Within PBEsol, intermetallic TaNbWZn (I4/mmm) is found to have a bulk modulus K of 205 GPa.

Within r2SCAN-L, Cr3Si (Fm-3m) (-1.6% uniaxial strain along [001]) (remark: doubtful) is found to have a volume per atom of 11.6 Å³/atom. Experimentally, unstrained Cr3Si (Pm-3n) has a volume of 11.81 Å³/atom (diffraction).

CaHfO$_{3}$ (calcium hafnate) (R3c) was studied in r2SCAN (remark: doubtful: two programs disagree under PBEsol; without LO-TO splitting), where its highest Γ-point phonon frequency equals 796 cm^-1.

Within LDA, ScPd4ZnGa2 (P4/mmm) (remark: doubtful: it includes the strain energy of another functional's geometry) is found to have a formation energy of -0.73 eV per atom.

intermetallic IrRhIn$_{2}$ (P4/mmm) was studied in PBEsol, where its D(E) averaged from about 0.2 eV below to about 0.2 eV above E$_{F}$ equals 0.433 states/eV per atom, its mean carrier speed at the Fermi energy equals 4.883 10⁵ m/s, its elastic constant C$_{11}$ equals 294.3 GPa, its elastic constant C$_{12}$ equals 102.9 GPa, its elastic constant C$_{13}$ equals 164.2 GPa and its elastic constant C$_{33}$ equals 238.0 GPa.

MgO (magnesium oxide) (uniaxial strain ∥ [111]: +1%) was studied in HSE06, where its calculated bandgap equals 6.46 eV. In experiments on unstrained MgO (Fm-3m), the band gap is 7.6 eV.

YIn2ScO6 (P1) was studied in SevenNet-0 (machine-learned potential), where its formation energy equals -2.57 eV per atom.

SrCaNBr (R-3m) was studied in revTPSS, where its volume per atom equals 22.5 Å³/atom.

Within HSE06, ordered Ba$_{0.5}$Sr$_{1.5}$Zn (P4mm) (uniaxial strain ∥ [001]: +2%) is found to have a D(E) averaged from about 0.2 eV below to about 0.2 eV above E$_{F}$ of 0.831 states/eV per atom, an E$_{strained}$ − E$_{unstrained}$ of 1.306 meV atom⁻¹ and a uniaxial stress (tension positive) of 0.546 GPa.

intermetallic FeCu$_{2}$Pt (P4/mmm) was studied in rev-vdW-DF2 (remark: doubtful: it includes the strain energy of another functional's geometry), where its ΔE$_{mix}$ vs. Pm$\bar{3}$m Fe$_{3}$Pt and Pm$\bar{3}$m Cu$_{3}$Pt equals 85.17 meV atom⁻¹.

the iron rhodium cobalt silicide FeRhCoSi (F$\bar{4}$3m) (uniaxial strain ∥ [001]: +2%) was studied in SCAN+rVV10, where its calculated bandgap equals 0.00 eV.

ScSbMn$_{2}$O$_{6}$ (R3) was studied in HSE06 (remark: not the ground state), where its calculated bandgap equals 3.31 eV.